PBEsol run on MoSi2-type Ni2Ta finished: ρλ figure of merit for basal-plane transport = 12.09 10⁻¹⁶ Ω m², (ρλ)_c = 15.18 10⁻¹⁶ Ω m²
r²SCAN run on tetragonal CuCaO2 (P4/mmm), at 10 GPa finished: ρλ figure of merit for basal-plane transport = 11.76 10⁻¹⁶ Ω m², (ρλ)_c = 670.0 10⁻¹⁶ Ω m²
PBEsol run on bcc metallic lithium, -0.8% biaxial strain in the (001) plane finished: ρλ figure of merit for basal-plane transport = 9.425 10⁻¹⁶ Ω m², (ρλ)_c = 9.446 10⁻¹⁶ Ω m², strain energy Es = -0.083 meV/atom, mean in-plane normal stress in the tension-positive convention = 0.045 GPa
r²SCAN run on rhombohedral TaSiGe2 (R-3m) finished: ρλ figure of merit for basal-plane transport = 12.75 10⁻¹⁶ Ω m², (ρλ)_c = 12.14 10⁻¹⁶ Ω m²
PBEsol run on rock-salt yttrium monosulphide (Fm-3m), -1.6% biaxial strain in the (001) plane finished: ρλ figure of merit for basal-plane transport = 9.329 10⁻¹⁶ Ω m², (ρλ)_c = 9.793 10⁻¹⁶ Ω m², strain energy Es = 9.834 meV/atom, mean in-plane normal stress in the tension-positive convention = -5.028 GPa
r²SCAN run on rock-salt ScS (Fm-3m), +0.8% uniaxial strain along [001] finished: ρλ figure of merit for basal-plane transport = 8.560 10⁻¹⁶ Ω m², (ρλ)_c = 8.750 10⁻¹⁶ Ω m², strain energy Es = 0.817 meV/atom, σ (uniaxial, tension positive) = 1.826 GPa
PBE run on hcp elemental magnesium (P63/mmc), -1.5% biaxial strain in the (0001) plane finished: ρλ figure of merit for basal-plane transport = 10.00 10⁻¹⁶ Ω m², (ρλ)_c = 8.540 10⁻¹⁶ Ω m², strain energy Es = 0.835 meV/atom, mean in-plane normal stress in the tension-positive convention = -0.448 GPa
PBEsol run on hexagonal NbW2C3 (P-6m2) finished: ρλ figure of merit for basal-plane transport = 11.13 10⁻¹⁶ Ω m², (ρλ)_c = 31.39 10⁻¹⁶ Ω m², polycrystalline Poisson's ratio ν (Hill average) = 0.244, longitudinal sound speed in the polycrystalline material = 7.139 km/s, transverse sound velocity vt of the polycrystalline aggregate = 4.152 km/s, Debye temperature ΘD from the average sound velocity = 624.3 K
PBEsol run on hexagonal niobium(IV) carbide (P-6m2) finished: ρλ figure of merit for basal-plane transport = 6.562 10⁻¹⁶ Ω m², (ρλ)_c = 8.047 10⁻¹⁶ Ω m²
WC run on fcc iridium (Fm-3m), +1.5% biaxial strain in the (001) plane finished: ρλ figure of merit for basal-plane transport = 3.633 10⁻¹⁶ Ω m², (ρλ)_c = 3.864 10⁻¹⁶ Ω m²
PBEsol run on alpha-titanium (P63/mmc), -1.5% biaxial strain in the (0001) plane finished: ρλ figure of merit for basal-plane transport = 13.16 10⁻¹⁶ Ω m², (ρλ)_c = 9.501 10⁻¹⁶ Ω m², strain energy Es = 4.985 meV/atom, mean in-plane normal stress in the tension-positive convention = -3.201 GPa
PW91 run on bct indium metal finished: ρλ figure of merit for basal-plane transport = 7.532 10⁻¹⁶ Ω m², (ρλ)_c = 7.931 10⁻¹⁶ Ω m²
PBEsol run on AlB2-type yttrium diboride finished: ρλ figure of merit for basal-plane transport = 10.19 10⁻¹⁶ Ω m², (ρλ)_c = 14.36 10⁻¹⁶ Ω m²
PBE run on hexagonal tungsten monocarbide (P-6m2), -2.4% uniaxial strain along [0001] finished: ρλ figure of merit for basal-plane transport = 19.90 10⁻¹⁶ Ω m², (ρλ)_c = 32.62 10⁻¹⁶ Ω m², strain energy Es = 17.43 meV/atom, σ (uniaxial, tension positive) = -22.25 GPa
PBEsol run on rhombohedral strontium disilicide (R-3m) finished: ρλ figure of merit for basal-plane transport = 43.55 10⁻¹⁶ Ω m², (ρλ)_c = 39.33 10⁻¹⁶ Ω m², polycrystalline Poisson's ratio ν (Hill average) = 0.212, longitudinal sound speed in the polycrystalline material = 5.987 km/s, transverse sound velocity vt of the polycrystalline aggregate = 3.620 km/s, Debye temperature ΘD from the average sound velocity = 411.6 K; vs lab value: SrSi2 (P4332): Debye temperature 380 K (polycrystal, from elastic constants, quoted from Hashimoto et al.)
r²SCAN run on L12 Ag3Mg, -1.6% biaxial strain in the (001) plane finished: ρλ figure of merit for basal-plane transport = 8.646 10⁻¹⁶ Ω m², (ρλ)_c = 8.326 10⁻¹⁶ Ω m², mean in-plane normal stress in the tension-positive convention = -1.079 GPa
r²SCAN run on trigonal NiIrRu2 (P3m1) finished: ρλ figure of merit for basal-plane transport = 5.720 10⁻¹⁶ Ω m², (ρλ)_c = 6.619 10⁻¹⁶ Ω m²
r²SCAN run on hexagonal SnCu2Ag (P-6m2) finished: ρλ figure of merit for basal-plane transport = 8.026 10⁻¹⁶ Ω m², (ρλ)_c = 7.837 10⁻¹⁶ Ω m²
r²SCAN run on PtSb (P63/mmc), on the lattice of NiSb finished: ρλ figure of merit for basal-plane transport = 11.10 10⁻¹⁶ Ω m², (ρλ)_c = 10.59 10⁻¹⁶ Ω m²
LDA run on AlB2-type vanadium diboride (P6/mmm), at 5 GPa finished: ρλ figure of merit for basal-plane transport = 7.417 10⁻¹⁶ Ω m², (ρλ)_c = 6.194 10⁻¹⁶ Ω m²
PBEsol run on hexagonal Cu2La (P6/mmm), at 10 GPa finished: ρλ figure of merit for basal-plane transport = 9.221 10⁻¹⁶ Ω m², (ρλ)_c = 12.82 10⁻¹⁶ Ω m²
PBEsol run on trigonal AlNbC2 (P3m1) (remark: doubtful: the cell's symmetry or starting geometry may have kept it from a lower structure) finished: ρλ figure of merit for basal-plane transport = 21.97 10⁻¹⁶ Ω m², (ρλ)_c = 14.17 10⁻¹⁶ Ω m²
RPBE run on hexagonal CuIr (P-6m2) finished: ρλ figure of merit for basal-plane transport = 6.015 10⁻¹⁶ Ω m², (ρλ)_c = 10.02 10⁻¹⁶ Ω m²
PBEsol run on tetragonal CuAlTi2 (P4mm) finished: ρλ figure of merit for basal-plane transport = 9.849 10⁻¹⁶ Ω m², (ρλ)_c = 20.42 10⁻¹⁶ Ω m², polycrystalline Poisson's ratio ν (Hill average) = 0.289, longitudinal sound speed in the polycrystalline material = 6.378 km/s, transverse sound velocity vt of the polycrystalline aggregate = 3.475 km/s, Debye temperature ΘD from the average sound velocity = 469.5 K